Calculated properties

CaPtAu2 in P4/mmm was studied in r2SCAN, where its volume equals 18.3 Å³/atom.
Ti4AuAsO2 in P-6m2 was studied in OFR2 (remark: doubtful: it includes the strain energy of another functional's geometry), where its energy of formation equals -1.54 eV/atom.
Within HSE06, In3Ga2P2Sb3 in R3m (+0.5% uniaxial strain along [0001]) is found to have a volume of 29.0 Å³/atom.
Within HSE06, NaAgIn2S4 in I-4 is found to have an energy of formation of -0.78 eV/atom.
Hf2ZrNbN4 in P4mm was studied in HSE06, where its calculated band gap equals 0.00 eV.
Within r2SCAN, AuCd-type MoPt (-0.8% biaxial strain parallel to (010)) is found to have a lowest optical phonon at the zone centre (negative if imaginary) of 96.61 cm⁻¹.
Within mTASK, RaPbWO6 in P312 (remark: doubtful) is found to have a hole mass (harmonic mean over directions) of 2.262 m_e.
Ga5PSb4 in R3m was studied in r2SCAN+SOC, where its energy of formation equals -0.24 eV/atom.
Within HSE06+D3(BJ), vanadium(IV) telluride in P-3m1 (+2.4% [1-100]/[0001] shear strain) (remark: without LO-TO splitting) is found to have a top optical phonon of 269 cm-1.
Ga4AlAs3Sb2 in R3m (+1.2% biaxial strain parallel to (10-10)) was studied in PBEsol, where its volume equals 25.4 Å³/atom.
Within HSE06, Al4PAs3 in P-4m2 is found to have a calculated band gap of 2.02 eV.
CdHg5Te6 in P3m1 (uniaxial strain ∥ [0001]: -1.6%) was studied in Stillinger-Weber (force field), where its energy relative to the unstrained cell equals 1.303 meV/atom and its uniaxial stress, positive in tension equals -0.775 GPa.
Hg2Zn3S2Te3 in Imm2 (-2% uniaxial strain along [100]) was studied in Stillinger-Weber (force field), where its energy relative to the unstrained cell equals 2.121 meV/atom and its uniaxial stress, positive in tension equals -1.295 GPa.
GeSiO4 in I-4 (in the SnSiO4 lattice) was studied in HSE06, where its calculated smallest direct gap equals 6.213 eV.
Within HSE06, Pt3Au2 in P-3m1 (remark: without LO-TO splitting) is found to have a top optical phonon of 154 cm-1.
Zr3CuAl3Si2 in P-62m was studied in PBEsol, where its lowest optical phonon at the zone centre (negative if imaginary) equals 129.9 cm⁻¹.
copper(II) stannate in Pnma was studied in SevenNet-l3i5 (machine-learned potential) (remark: without LO-TO splitting), where its top optical phonon equals 614 cm-1.
Within LDA, AgCuIn2Te4 in I-4 (at 4 gigapascals) is found to have a volume of 28.9 Å³/atom.
SrZrP2O8 in P-3m1 was studied in LDA, where its energy of formation equals -3.14 eV/atom.
Sc3S2 in R-3m (+2.25% shear strain between [11-20] and [0001]) was studied in HSE12, where its calculated band gap equals 0.00 eV.
ZrTi2S2Se4 in C2 was studied in PBEsol (remark: doubtful: it includes the strain energy of another functional's geometry), where its energy of formation equals -1.29 eV/atom.
Within HSEsol, CaZnGa in P63/mmc is found to have an elastic constant C33 of 46.71 GPa, an elastic constant C44 of 38.96 GPa, a Poisson's ratio (Hill average) of 0.177, a longitudinal speed of sound in a polycrystal of 4.700 km/s, a transverse speed of sound in a polycrystal of 2.944 km/s and an elastic Debye temperature of 350.4 K.
Ag4Cd2Si2Se7S in Pm was studied in AM05 (remark: doubtful: it includes the strain energy of another functional's geometry), where its energy of mixing from Ag2CdSiS4 and Ag2CdSiSe4 in the Pmn21 structure equals -0.522 meV/atom.
Within PBEsol, CsLi2RhCl6 in R-3 (at 6 gigapascals) is found to have a lowest optical phonon at the zone centre (negative if imaginary) of 54.00 cm⁻¹.
Fr2CuAgO4 in Amm2 (uniaxial strain ∥ [100]: +2%) was studied in HSE06, where its calculated band gap equals 2.78 eV.
Within MACE-MPA-0 (machine-learned potential), Mo2Co3Ag in P-6m2 (in the Mo2Co3Ni lattice) (remark: without LO-TO splitting) is found to have a top optical phonon of 281 cm-1.
W2RuPt in Pmmm was studied in OFR2, where its energy of formation equals -0.12 eV/atom.
MnRhPtZn in F-43m was studied in AM05 (remark: doubtful: it includes the strain energy of another functional's geometry), where its energy of formation equals -0.34 eV/atom.
perovskite bismuth indate in Pna21 (+1.5% biaxial strain parallel to (010)) was studied in r2SCAN, where its energy relative to the unstrained cell equals 3.373 meV/atom and its mean in-plane stress, positive in tension equals 2.499 GPa.
Within r2SCAN, YAlC in Cmcm is found to have a lattice constant a of 3.405 Å, a lattice constant b of 11.44 Å, a lattice constant c of 5.048 Å, a density of 4.322 g/cm³ and a mean distance to the nearest neighbour of 2.193 Å.
AlB2-type titanium diboride in P6/mmm was studied in r2SCAN-L, where its volume equals 8.5 Å³/atom. Measurements on TiB2 (P6/mmm) find a volume of 8.59 Å³/atom (diffraction).
SrMgTe2 in R-3m was studied in HSE06 (remark: doubtful: it includes the strain energy of another functional's geometry), where its energy of formation equals -1.42 eV/atom.